First-principles data

compound	symmetry	case	functional	remark	result	measured
SrIn3	R-3m	-	HSE06 hybrid DFT	doubtful: it includes the strain energy of another functional's geometry	enthalpy of formation -0.30 eV/atom	-
Al1 B4 N5	R3m	-	PET-MAD-S 1.6 (machine-learned potential)	without LO-TO splitting	ω_max(Γ) 1249 1/cm	-
Al3 B1 P3 Sb1	Amm2	-	SOGGA	-	mh* (harmonic average over directions) 0.287 m_0; polycrystalline shear modulus in the Voigt-Reuss-Hill approximation 48.77 GPa; VRH Young's modulus 123.6 GPa; νH 0.268; Vickers hardness (empirical model) 7.364 GPa	-
monoclinic Ba2BiTaO6	-	-	optB88-vdW	-	computed direct band gap 2.613 eV	Ba2BiTaO6 (R-3): band gap 3.2 eV (film, 40 nm, optical absorption)
Be2 Hg1 Se4 Zn1	I-4	-	HSE06 hybrid DFT	-	computed band-gap energy 2.57 eV	-
BeCdZn3Se5	Imm2	-	optPBE-vdW	-	electron effective mass m* 0.11 m_0	-
F5 K1 Ti1	Immm	using the KZrF5 cell parameters	BLYP+U	-	lowest optical-branch frequency at the BZ center (negative for an imaginary mode) -242.9 1/cm; average electronic part of the relative permittivity 1.933; long-wavelength index of refraction (isotropic average) 1.391	-
Ba1 Ca3 S4	P4/mmm	at a pressure of 2 GPa	vdW-DF2	-	computed band-gap energy 2.36 eV	-